## As3 In7 Sb4 (R3)
PET-MAD-S 1.6 (machine-learned potential) results
bulk modulus: 48 GPa

## Ga1 O3 Si1 (P-31m)
MACE-MPA-0 (machine-learned potential) results
lowest optical phonon at the zone centre (negative if imaginary): 174.6 cm⁻¹

## ordered In0.5Al0.5Te (Cm)
sX-LDA results
calculated band gap: 0.78 eV

## NaNCO (R3m)
GW (G0W0@PBE) results
calculated band gap: 7.63 eV

## Ag1 Bi1 Ni3 Sb2 (Cm), under uniaxial strain of +1.5% in the [001] direction
r2SCAN meta-GGA results
density of states within about 0.2 eV of the Fermi level: 0.421 states/eV per atom
energy relative to the unstrained cell: 1.290 meV/atom
uniaxial stress, positive in tension: 1.418 GPa

## Cr1 N4 Ti1 W2 (P3m1), under biaxial strain of -1.2% in the (0001) plane
GGA-PBEsol results
density of states within about 0.4 eV of the Fermi level: 0.490 states/eV per atom
energy relative to the unstrained cell: 6.796 meV/atom
mean in-plane stress, positive in tension: -9.760 GPa

## Bi2 Sb1 Zr3 (Cmcm), under uniaxial strain of -3% in the [010] direction
GGA-PBEsol results
remark: doubtful
energy relative to the unstrained cell: 12.43 meV/atom

## Cu1 La3 O6 (P2/m)
r²SCAN+rVV10 results
remark: doubtful: it includes the strain energy of another functional's geometry
formation energy: -3.08 eV/atom

## Al (Im-3m), under 10 GPa pressure
OFR2 results
calculated band gap: 0.00 eV
measured: Al (phase not stated) at ambient pressure: band gap 0 eV (a metal, no gap)

## Al2 Co3 Mn2 Ni1 (P-4m2)
PET-OMat-S (machine-learned potential) results
volume: 11.7 Å³/atom

## Fr2NaLiSe2 (P-4m2), -3% uniaxial strain along [100]
r2SCAN meta-GGA results
median energy of the optical transitions: 5.985 eV
energy relative to the unstrained cell: 2.792 meV/atom
uniaxial stress, positive in tension: -0.860 GPa

## S6 Se2 V1 W3 (P3m1), under 2 GPa pressure
r²SCAN+D3(BJ) results
magnetic moment: 0.08 μB/atom

## Cs1 Ga1 Hg2 Te4 (I222), fixed CsHg2InTe4 cell
PBEsol+D3(BJ) results
remark: doubtful: it relaxed to a cell whose proportions differ from the given one's by over 8%
calculated smallest direct gap: 0.584 eV

## As1 B5 N4 (Imm2)
GFN1-xTB (tight binding) results
volume: 7.3 Å³/atom

## Mg1 Se5 Te2 Zn6 (R3m), under biaxial strain of +0.8% in the (0001) plane
r2SCAN meta-GGA results
lattice constant a: 4.154 Å
lattice constant c: 70.74 Å
density: 5.027 g/cm³
mean distance to the nearest neighbour: 2.502 Å
shortest distance from Te to its first shell of neighbours: 2.590 Å
longest distance from Te to its first shell of neighbours: 2.688 Å

## Si1 Ta1 Zr1 (P-62m)
HSE06 hybrid DFT results
volume: 17.8 Å³/atom

## Ag4 Cu10 Ni1 Pt1 (Pm)
GGA-PBEsol results
volume: 13.0 Å³/atom

## Co1 Ga1 Ni2 O6 (R3), under biaxial strain of +2% in the (0001) plane
GGA-PBEsol results
volume: 9.1 Å³/atom

## KCdCl2Br (P4/mmm)
GGA-PBEsol results
shear modulus (Hill average): 13.20 GPa
Young's modulus (Hill average): 34.99 GPa
elastic constant C11: 63.98 GPa
elastic constant C12: 20.04 GPa
elastic constant C13: 18.46 GPa

## Cl2 F1 La1 (P6_3/mmc), under biaxial strain of +1.6% in the (0001) plane
HSE06+D3 results
remark: doubtful: two programs disagree under rev-vdW-DF2
calculated band gap: 5.99 eV

## Ca4Sn2S3O5 (Pm), -1% biaxial strain in the (001) plane
PET-OMat-S+D3(BJ) (machine-learned potential) results
volume: 17.1 Å³/atom

## ferberite (FeWO4)
GGA-PBEsol results
remark: doubtful: two programs disagree under PBEsol
reflectance at 589 nm: 29.82 %
refractive index at 589 nm: 3.199
extinction coefficient at 589 nm: 0.775
extinction coefficient at 193 nm: 1.394
measured: refractive index 2.4 (ferberite, at 671 nm)

## Co3 Fe1 Si2 (C2/m), under 5 GPa pressure
GGA-PBEsol results
longest distance from Co to its first shell of neighbours: 3.060 Å
change in volume: -2.148 %

## Ge1 La1 Mn2 Si1 (I4mm)
PET-OMat-S (machine-learned potential) results
volume: 17.6 Å³/atom

## K2NiF4-type Ba2ZrO4
r2SCAN meta-GGA results
volume: 16.9 Å³/atom
measured: volume 17.16 Å³/atom (diffraction)

## C8O4Se2 (Pca21), on the lattice of C8O4S2
rVV10 results
calculated band gap: 1.10 eV

## C2H6Hg (P21/c), at 1.5 GPa
HSE06+D3 results
calculated smallest direct gap: 5.138 eV

## PdAg3Au3In5 (P3m1)
PET-OMat-S (machine-learned potential) results
remark: without LO-TO splitting
highest zone-center phonon: 193 cm-1

## Al1 Cr1 Ga2 Rh4 (P4/mmm), under 6 GPa pressure
GGA-PBEsol results
lattice constant a: 4.183 Å
lattice constant c: 5.923 Å
density: 10.09 g/cm³
mean distance to the nearest neighbour: 2.557 Å
shortest distance from Al to its first shell of neighbours: 2.552 Å
longest distance from Al to its first shell of neighbours: 2.552 Å

## Cr1 Ge1 Ni6 (P4/mmm)
r2SCAN meta-GGA results
remark: doubtful: it includes the strain energy of another functional's geometry
formation energy: -0.09 eV/atom

## Al2 Nb1 O8 Ta1 (Pnc2), under 12 GPa pressure
r2SCAN meta-GGA results
remark: doubtful
electron effective mass: 1.03 m_e

## F6 Sr1 V1 (R-3m), fixed BaVF6 cell
HSE06 hybrid DFT results
mean distance to the nearest neighbour: 1.970 Å
mean distance from the Sr site to its 12 nearest neighbours: 2.854 Å